First-principles data

compound & space group & case & theory & result & measured \\
\hline
KMoO$_8$V$_2$ & C2/m, monoclinic & - & PBE+U & a 9.753 Å; lattice parameter b 5.652 Å; cell length c 7.551 Å; β (conventional cell) 90.70 degrees & - \\
SrCaC2O6 & Pmc21 & +2.25% biaxial strain in the (001) plane & r²SCAN & a 5.382 Å; lattice parameter b 6.551 Å; cell length c 7.153 Å; ρ$_{calc}$ 3.262 g cm⁻³; nearest-neighbor distance averaged over all atoms 1.523 Å; minimum first-shell coordination distance d$_{min}$ of Sr 2.546 Å & SrCaC2O6 (Pmc21): a = 5.214, b = 6.43, c = 7.301 Å (diffraction, on the paper's own axes) \\
HfN$_6$Ti$_2$Zr$_3$ & Cm, monoclinic & - & GGA-PBEsol & a 10.39 Å; lattice parameter b 3.144 Å; cell length c 8.887 Å; ρ$_{calc}$ 7.986 g cm⁻³; nearest-neighbor distance averaged over all atoms 2.180 Å; β (conventional cell) 115.2 degrees & - \\
CdNiO$_4$ & Amm2, orthorhombic & external pressure of 5 GPa & PBE+D3(BJ) & a 3.674 Å; lattice parameter b 3.010 Å; cell length c 11.32 Å; ρ$_{calc}$ 6.238 g cm⁻³; nearest-neighbor distance averaged over all atoms 1.945 Å; minimum first-shell coordination distance d$_{min}$ of O 1.888 Å & - \\
Fe$_2$In$_2$K$_2$O$_7$ & P$\bar{3}$1m, trigonal & - & PBE+U & a 5.538 Å; cell length c 7.059 Å & - \\
CuPt-ordered InGaAs2 & R3m & +1.5% uniaxial strain along [0001] & GGA-PBEsol & a 4.147 Å; cell length c 20.75 Å; ρ$_{calc}$ 5.391 g cm⁻³; nearest-neighbor distance averaged over all atoms 2.518 Å; minimum first-shell coordination distance d$_{min}$ of In 2.593 Å; maximum distance from In to its first-shell neighbors 2.652 Å & - \\
ordered ZrIn$_{1.5}$Al$_{1.5}$ & P$\bar{4}$m2, tetragonal & +3% uniaxial strain parallel to [001] & GGA-PBE & a 4.255 Å; cell length c 8.895 Å; ρ$_{calc}$ 6.268 g cm⁻³; nearest-neighbor distance averaged over all atoms 3.009 Å; minimum first-shell coordination distance d$_{min}$ of Zr 3.009 Å; maximum distance from Zr to its first-shell neighbors 3.134 Å & - \\
MoReSe$_8$W$_2$ & Pm, monoclinic & - & PBE+D3(BJ) & a 5.914 Å; lattice parameter b 3.250 Å; cell length c 12.71 Å; ρ$_{calc}$ 8.755 g cm⁻³; nearest-neighbor distance averaged over all atoms 2.531 Å; β (conventional cell) 95.84 degrees & - \\
ordered Zr$_{0.25}$Hf$_{0.75}$O$_2$ & P$\bar{4}$m2, tetragonal & external pressure of 12 GPa & GGA-PBE & a 3.959 Å; cell length c 10.28 Å; ρ$_{calc}$ 7.781 g cm⁻³; nearest-neighbor distance averaged over all atoms 2.032 Å; ⟨d$_{NN}$⟩ (Hf site, 6-fold coordination) 2.053 Å & - \\
SSeSn & - & free-standing 2D crystal & GGA-PBE & a 3.783 Å; nearest-neighbor distance averaged over all atoms 2.656 Å; thickness between the outermost atoms 3.074 Å & - \\
Ga8P3As5 & P2 & - & r²SCAN & a 7.899 Å; lattice parameter b 5.582 Å; cell length c 8.825 Å; ρ$_{calc}$ 4.892 g cm⁻³; nearest-neighbor distance averaged over all atoms 2.397 Å; β (conventional cell) 116.5 degrees & - \\
modified spinel Mg$_2$O$_4$Si & - & - & GGA-PBEsol & a 5.713 Å; lattice parameter b 11.46 Å; cell length c 8.261 Å; ρ$_{calc}$ 3.456 g cm⁻³; nearest-neighbor distance averaged over all atoms 1.787 Å; minimum first-shell coordination distance d$_{min}$ of Mg 2.019 Å & a = 5.7, b = 11.438, c = 8.257 Å (diffraction, on the paper's own axes), density = 3.4729 g/cm³ (beta (modified spinel), from unit cell) \\
O$_2$PbSTi & Amm2, orthorhombic & - & GGA-PBE & a 4.942 Å; lattice parameter b 5.719 Å; cell length c 5.792 Å; ρ$_{calc}$ 6.474 g cm⁻³; nearest-neighbor distance averaged over all atoms 2.127 Å; minimum first-shell coordination distance d$_{min}$ of Ti 1.782 Å & - \\
cubic perovskite AlLaO$_3$ & - & -3% uniaxial strain parallel to [111] & GGA-PBEsol & a 3.759 Å; ρ$_{calc}$ 6.691 g cm⁻³; nearest-neighbor distance averaged over all atoms 2.029 Å; minimum first-shell coordination distance d$_{min}$ of Al 1.880 Å; maximum distance from Al to its first-shell neighbors 1.880 Å; average Poisson strain 0.639 % & unstrained AlLaO3 (E2_1 (perovskite type), Pm-3m): a = 3.79 Å (listed as cubic, diffraction); unstrained AlLaO3 (pseudocubic perovskite, R-3c): density = 6.51 g/cm³ (single crystal, 298 K) \\
C$_2$SiTa & Pm, monoclinic & -0.75% uniaxial strain parallel to [001] & r²SCAN & a 5.685 Å; lattice parameter b 3.214 Å; cell length c 13.39 Å; ρ$_{calc}$ 7.912 g cm⁻³; nearest-neighbor distance averaged over all atoms 1.939 Å; minimum first-shell coordination distance d$_{min}$ of Ta 2.016 Å & - \\
Ba$_3$HfO$_9$Ti$_2$ & P4mm, tetragonal & ε$_{biax}$ = -1.2% in the (001) plane & GGA-PBE & a 4.047 Å; cell length c 12.57 Å; ρ$_{calc}$ 6.695 g cm⁻³; nearest-neighbor distance averaged over all atoms 2.140 Å; minimum first-shell coordination distance d$_{min}$ of O 1.844 Å; maximum distance from O to its first-shell neighbors 2.216 Å & - \\
MoP & P-6m2 & - & GGA-PBEsol & a 3.207 Å; cell length c 3.173 Å; ρ$_{calc}$ 7.458 g cm⁻³; nearest-neighbor distance averaged over all atoms 2.438 Å & a = 3.23 Å (hP2), density = 7.2 g/cm³ (X-ray) \\
Ir$_2$MnO$_9$Sr$_3$ & P6$_3$mc, hexagonal & - & PBE+U & a 5.699 Å; cell length c 14.13 Å & - \\
ScTaMo2 & P2/m & - & GGA-PBE & a 2.838 Å; lattice parameter b 4.479 Å; cell length c 5.563 Å; ρ$_{calc}$ 9.914 g cm⁻³; nearest-neighbor distance averaged over all atoms 2.768 Å; β (conventional cell) 98.21 degrees & - \\
ordered In$_{0.75}$Ga$_{0.25}$ & Cmmm, orthorhombic & external pressure of 2 GPa & GGA-PBEsol & a 4.492 Å; lattice parameter b 4.852 Å; cell length c 8.363 Å; ρ$_{calc}$ 7.547 g cm⁻³; nearest-neighbor distance averaged over all atoms 3.011 Å; minimum first-shell coordination distance d$_{min}$ of In 2.950 Å & - \\
calcite-type BO$_3$V & - & - & GGA-PBEsol & a 4.602 Å; cell length c 14.38 Å; ρ$_{calc}$ 4.147 g cm⁻³; nearest-neighbor distance averaged over all atoms 1.510 Å & a = 4.573, c = 14.32 Å (diffraction) \\
MgO$_6$ReSr$_2$ & Fm$\bar{3}$m, cubic & - & GGA-PBE & a 7.973 Å; ρ$_{calc}$ 6.314 g cm⁻³; nearest-neighbor distance averaged over all atoms 2.123 Å & - \\
NbO$_4$Ti & Cmmm, orthorhombic & - & GGA-PBEsol & a 6.621 Å; lattice parameter b 6.758 Å; cell length c 2.953 Å; ρ$_{calc}$ 5.148 g cm⁻³; nearest-neighbor distance averaged over all atoms 1.981 Å; minimum first-shell coordination distance d$_{min}$ of Nb 2.010 Å & - \\
CoFe$_3$ & Cmmm, orthorhombic & -1.5% uniaxial strain parallel to [010] & GGA-PBE & a 2.858 Å; lattice parameter b 3.969 Å; cell length c 8.057 Å; ρ$_{calc}$ 8.231 g cm⁻³; nearest-neighbor distance averaged over all atoms 2.445 Å; minimum first-shell coordination distance d$_{min}$ of Fe 2.445 Å & - \\
YVO3 & Imma & - & GGA-PBEsol & a 5.373 Å; lattice parameter b 7.698 Å; cell length c 5.361 Å; ρ$_{calc}$ 5.626 g cm⁻³; nearest-neighbor distance averaged over all atoms 2.022 Å & - \\
Si$_6$TaVZr & P2, monoclinic & +1.5% uniaxial strain parallel to [010] & r²SCAN & a 4.741 Å; lattice parameter b 6.678 Å; cell length c 4.783 Å; ρ$_{calc}$ 6.183 g cm⁻³; nearest-neighbor distance averaged over all atoms 2.565 Å; minimum first-shell coordination distance d$_{min}$ of V 2.543 Å & - \\
PtTaTe$_4$ & P2/m, monoclinic & - & r²SCAN+rVV10 & a 6.196 Å; lattice parameter b 3.879 Å; cell length c 6.904 Å; ρ$_{calc}$ 8.871 g cm⁻³; nearest-neighbor distance averaged over all atoms 2.731 Å; β (conventional cell) 90.63 degrees & - \\
PtCu3Al8 & C222 & - & GGA-PBEsol & a 4.907 Å; lattice parameter b 8.484 Å; cell length c 8.594 Å; ρ$_{calc}$ 5.584 g cm⁻³; nearest-neighbor distance averaged over all atoms 2.533 Å; minimum first-shell coordination distance d$_{min}$ of Pt 2.454 Å & - \\
Ga3AlN2P2 & P3m1 & - & GGA-PBEsol & a 3.480 Å; cell length c 11.64 Å; ρ$_{calc}$ 4.433 g cm⁻³; nearest-neighbor distance averaged over all atoms 2.061 Å & - \\
Cu$_3$GeO$_4$ & Cm, monoclinic & external pressure of 6 GPa & rev-vdW-DF2 & a 4.704 Å; lattice parameter b 4.004 Å; cell length c 8.831 Å; ρ$_{calc}$ 6.716 g cm⁻³; nearest-neighbor distance averaged over all atoms 1.948 Å; minimum first-shell coordination distance d$_{min}$ of Ge 1.928 Å & - \\
ordered Hf$_{0.6}$Ti$_{0.4}$N & R$\bar{3}$m, rhombohedral & - & GGA-PBE & a 3.141 Å; cell length c 38.21 Å; ρ$_{calc}$ 10.70 g cm⁻³; nearest-neighbor distance averaged over all atoms 2.206 Å; minimum first-shell coordination distance d$_{min}$ of Ti 2.151 Å; maximum distance from Ti to its first-shell neighbors 2.205 Å & - \\
GaIn$_2$N$_4$Sc & P3m1, trigonal & - & GGA-PBEsol & a 3.445 Å; cell length c 11.01 Å; ρ$_{calc}$ 5.876 g cm⁻³; nearest-neighbor distance averaged over all atoms 2.058 Å & - \\